First-principles data

According to r²SCAN, ruthenium monoboride (RuB) (Immm) has a unit-cell parameter a of 2.917 Å, a length of lattice vector b of 4.933 Å, a c-axis length of 5.702 Å, a density ρ of 9.058 g cm⁻³ and a mean distance to the closest neighbouring atom of 1.966 Å.
At the PBEsol level, Cs<sub>2</sub>MoO<sub>2</sub>S<sub>2</sub> (C2/c) (-3.6% (001) biaxial strain) shows a low-frequency dielectric constant of 6.3.
At the PBEsol level, Ca<sub>3</sub>CoC<sub>4</sub> (C2/m) (+0.5% (100) biaxial strain) shows a N(E) within ~0.2 eV of E<sub>F</sub> of 0.304 states/eV per atom, an E<sub>strain</sub> of 0.212 meV/atom and a direction-averaged in-plane stress σ<sub>ip</sub> (positive for tension) of 0.431 GPa.
According to PBEsol, Ag<sub>2</sub>LiAsTe<sub>4</sub> (I-4) has an elastic stiffness constant C<sub>44</sub> of 5.35 GPa, a frequency of the highest optical mode at Γ in the computed cell of 355.4 1/cm, a Poisson's ratio (Hill) of 0.414, a v<sub>L</sub> (polycrystal) of 2.828 km s⁻¹, an isotropic aggregate V<sub>S</sub> of 1.084 km s⁻¹ and a Debye temperature Θ<sub>D</sub> from the average sound velocity of 118.0 K.
At the optB88-vdW level, ZnN<sub>6</sub> (C2) (remark: doubtful) shows a m<sub>e</sub>* of 1.40 m_e.
At the MACE-MPA-0 (machine-learned potential) level, RbHgBiCl<sub>6</sub> (P312) shows a shear modulus (VRH average) of 3.83 GPa, a Hill-averaged Young's modulus of 10.24 GPa, an elastic stiffness constant C<sub>11</sub> of 25.55 GPa, an elastic stiffness constant C<sub>12</sub> of 14.53 GPa, an elastic stiffness constant C<sub>13</sub> of 6.88 GPa and an elastic stiffness constant C<sub>33</sub> of 8.31 GPa.
According to rVV10, TaGaSeCl<sub>4</sub> (C2) (-3% [100] uniaxial strain, lateral dimensions fixed) has an E<sub>strain</sub> of 3.088 meV/atom and a uniaxial stress σ (positive in tension) of -1.306 GPa.
At the HSE06 level, ordered FrTlI<sub>0.5</sub>Br<sub>1.5</sub> (Pm) shows an E<sub>f</sub> of -1.37 eV/atom.
At the r²SCAN level, NbNi<sub>2</sub>Ag (P4/mmm) shows a volume per atom of 14.0 Å³ per atom.
According to PBEsol+U, Cd2HfO4 (C2/m) has a calculated electronic band gap of 1.68 eV.
According to r²SCAN, Ru<sub>2</sub>Pt (I4/mmm) has a phonon contribution to the basal-plane electrical resistivity at 300 K of 6.769 μΩ-cm, a 300 K lattice-scattering resistivity along c of 13.34 μΩ-cm, an electron-phonon coupling constant λ of 0.409 and an average distance an electron travels between collisions at 300 K of 7.636 nm.
According to optB86b-vdW, VMoPt<sub>4</sub> (Pmmm) (with the lattice vectors of NbMoPt<sub>4</sub>) has a N(E) within ~0.2 eV of E<sub>F</sub> of 0.712 states/eV per atom.
At the PBEsol level, ordered SnSe<sub>0.5</sub>Te<sub>0.5</sub> (R-3m) (with the lattice vectors of Pb<sub>2</sub>SeTe) shows a mean distance to the closest neighbouring atom of 3.117 Å and a Sn-site bond length averaged over the 6 nearest neighbours of 3.136 Å.
According to GW (G0W0 from PBE), Zn<sub>6</sub>S<sub>5</sub>Te (Cm) has a calculated direct gap E<sub>g</sub>,dir of 1.947 eV.
At the MACE-MPA-0 (machine-learned potential) level, FePd<sub>2</sub>Al<sub>3</sub> (P-3m1) (remark: not the ground state) shows a volume per atom of 13.4 Å³ per atom.
At the SevenNet-0 (machine-learned potential) level, Co<sub>2</sub>Al<sub>2</sub>Ge (P-3m1) shows an elastic stiffness constant C<sub>44</sub> of 49.31 GPa, a Poisson's ratio (Hill) of 0.333, a v<sub>L</sub> (polycrystal) of 5.690 km s⁻¹, an isotropic aggregate V<sub>S</sub> of 2.845 km s⁻¹ and a Debye temperature Θ<sub>D</sub> from the average sound velocity of 399.6 K.
According to PET-MAD-S 1.6+D3(BJ) (machine-learned potential), Rb<sub>2</sub>CdF<sub>2</sub>Cl<sub>2</sub> (I4/mmm) (at 4.5 gigapascals) (remark: without LO-TO splitting) has a highest-frequency Γ mode without LO–TO splitting of 426 1/cm.
According to PET-OMAD-S+D3(BJ) (machine-learned potential), 3R-tungsten diselenide (+0.5% (0001) biaxial strain) has a volume per atom of 18.9 Å³ per atom. In experiments on unstrained WSe2 (P63/mmc), the volume is 20.26 Å³/atom (diffraction).
According to HSEsol, BaAg<sub>2</sub>Sn<sub>3</sub> (P6/mmm) has a lowest optical-branch frequency at the BZ center (negative for an imaginary mode) of 45.27 1/cm.
At the r²SCAN level, Ta<sub>2</sub>CrCo<sub>3</sub> (R-3m) shows a bulk elastic modulus of 270 GPa.
According to HSE06, ordered In<sub>0.6</sub>Al<sub>0.4</sub>As<sub>0.2</sub>Sb<sub>0.8</sub> (R3m) (at 3 gigapascals) has a calculated electronic band gap of 0.50 eV.
According to MACE-MPA-0 (machine-learned potential), Ti<sub>4</sub>RhAu (P4/mmm) has a bulk elastic modulus of 163 GPa.
According to HSE06, BaGa<sub>3</sub>Si (I4mm) has a N(E) within ~0.4 eV of E<sub>F</sub> of 0.205 states/eV per atom, a shear modulus (VRH average) of 38.06 GPa, a Hill-averaged Young's modulus of 93.45 GPa, an elastic stiffness constant C<sub>11</sub> of 87.73 GPa, an elastic stiffness constant C<sub>12</sub> of 50.52 GPa and an elastic stiffness constant C<sub>13</sub> of 32.47 GPa.
According to SevenNet-l3i5 (machine-learned potential), Cs3TeO3F3 (R3) has an elastic stiffness constant C<sub>44</sub> of 15.71 GPa, a Poisson's ratio (Hill) of 0.342, a v<sub>L</sub> (polycrystal) of 2.970 km s⁻¹, an isotropic aggregate V<sub>S</sub> of 1.454 km s⁻¹ and a Debye temperature Θ<sub>D</sub> from the average sound velocity of 172.3 K.
According to PBEsol, Rb2SnZn2Te4 (C2/m) has a lowest optical-branch frequency at the BZ center (negative for an imaginary mode) of 40.03 1/cm.
According to Stillinger-Weber (force field), HgZn<sub>2</sub>Te<sub>3</sub> (P3m1) ([1-100]–[11-20] shear strain: +1.2%) (remark: without LO-TO splitting) has a highest-frequency Γ mode without LO–TO splitting of 271 1/cm.
At the r2SCAN+D3(BJ) level, Sr<sub>2</sub>LaNbO<sub>6</sub> (C2/m) shows an E<sub>f</sub> of -3.32 eV/atom.
According to LDA, Sn3S5Se (P3m1) (on the lattice of V3S5Se) has a N(E) within ~0.2 eV of E<sub>F</sub> of 0.368 states/eV per atom.
According to PBEsol, RbMgAsBr<sub>6</sub> (P312) has a m<sub>e</sub>* of 1.47 m_e.
According to r²SCAN, MgP2O6 (P-31m) (on the lattice of MgAs2O6) has a mean distance to the closest neighbouring atom of 1.819 Å and a P-site bond length averaged over the 6 nearest neighbours of 1.766 Å.
According to PBEsol, Li<sub>2</sub>In (I4/mmm) has a phonon contribution to the basal-plane electrical resistivity at 300 K of 9.107 μΩ-cm, a 300 K lattice-scattering resistivity along c of 40.43 μΩ-cm, an electron-phonon coupling constant λ of 0.451 and an average distance an electron travels between collisions at 300 K of 9.868 nm.
According to PBEsol, ordered Mg<sub>0.75</sub>Zn<sub>0.25</sub>Se<sub>0.5</sub>Te<sub>0.5</sub> (Amm2) has a lowest optical-branch frequency at the BZ center (negative for an imaginary mode) of 38.06 1/cm, a ⟨ε<sub>∞</sub>⟩ of 5.966 and a static refractive index n(0) averaged over directions of 2.443.